Computed values

Formula	Symmetry	System	Theory	Remark	Highest phonon wavenumber at q = 0 (without LO–TO splitting) [cm^-1]	experiment
tetragonal YGaN2	P4/mmm, tetragonal	-	DFT (PBEsol)	without LO-TO splitting	541	-
orthorhombic KLaTi2O6	Amm2, orthorhombic	-	PET-OMAD-S (machine-learned potential)	without LO-TO splitting	712	-
orthorhombic Ag2HOI	Pnma, orthorhombic	-	DFT (PBEsol)	without LO-TO splitting	3557	-
B20 CoSi	-	-	PET-OMat-S+D3(BJ) (machine-learned potential)	without LO-TO splitting	452	highest zone-centre phonon = 420 cm⁻¹ (single crystal, infrared reflectivity)
rhombohedral CoCu3	R-3m, rhombohedral	-	MACE-MPA-0 (machine-learned potential)	without LO-TO splitting	238	-
LaOs4Bi12	Im-3	-	DFT (PBE)	without LO-TO splitting	159	-
orthorhombic Ge2N2O	Cmc21, orthorhombic	-	DFT (PBE)	without LO-TO splitting	858	-
tetragonal MgSn5As4	P-42m, tetragonal	-	PET-OMAD-S (machine-learned potential)	without LO-TO splitting	213	-
orthorhombic CuGaAsCl	I212121, orthorhombic	-	PET-OMat-S (machine-learned potential)	without LO-TO splitting	290	-
hexagonal InBNAs	P-6m2, hexagonal	-	PBE+D3(BJ)	without LO-TO splitting	730	-
rhombohedral MgCdPb2O6	R3, rhombohedral	-	PET-MAD-S 1.6 (machine-learned potential)	without LO-TO splitting	571	-
trigonal PtTe2	P-3m1, trigonal	-	MACE-MPA-0 (machine-learned potential)	without LO-TO splitting	160	-
stannite Cu2HgGeS4	-	(001) in-plane biaxial strain of +0.75%	SevenNet-0+D3(BJ) (machine-learned potential)	without LO-TO splitting	352	-
hexagonal BaSrGe2S6	P-6m2, hexagonal	-	MACE-MPA-0 (machine-learned potential)	without LO-TO splitting	303	-
Li2Pt4BiAsO8	P4mm	-	SevenNet-0 (machine-learned potential)	without LO-TO splitting	577	-
trigonal MoSSe	P-3m1, trigonal	(0001) in-plane biaxial strain of -3%	GFN1-xTB (tight binding)	doubtful: it relaxed to a cell whose proportions differ from the given one's by over 8%; without LO-TO splitting	382	MoSSe (Janus 2H-type monolayer, P3m1): highest zone-centre phonon = 444 cm⁻¹ (monolayer, 10 K, Raman)
tetragonal KYInTaO6	P4mm, tetragonal	-	MACE-MPA-0+D3(BJ) (machine-learned potential)	without LO-TO splitting	781	-
cubic ZrN	-	(001) in-plane biaxial strain of +1.5%	DFT (PBEsol)	without LO-TO splitting	511	-
B2NAs	R3m	on the lattice of B2NP	MACE-MPA-0 (machine-learned potential)	without LO-TO splitting	1106	-
Re3Mn3Pt2	Amm2	-	PET-OMat-S (machine-learned potential)	without LO-TO splitting	245	-
trigonal ZnSnPbCl6	P312, trigonal	-	PET-OMat-S (machine-learned potential)	without LO-TO splitting	244	-
ZB InP	-	biaxially strained by +2% in the (001) plane, cell otherwise fixed	DFT-LDA	without LO-TO splitting	293	unstrained InP (zinc blende, F-43m): highest zone-centre phonon = 305 cm⁻¹ (single crystal, 300 K, Raman scattering)
trigonal TiTaNbC3	P3m1, trigonal	-	MACE-MPA-0 (machine-learned potential)	without LO-TO splitting	651	-
TaWAl6	P4/mmm	-	PET-MAD-S 1.6 (machine-learned potential)	without LO-TO splitting	381	-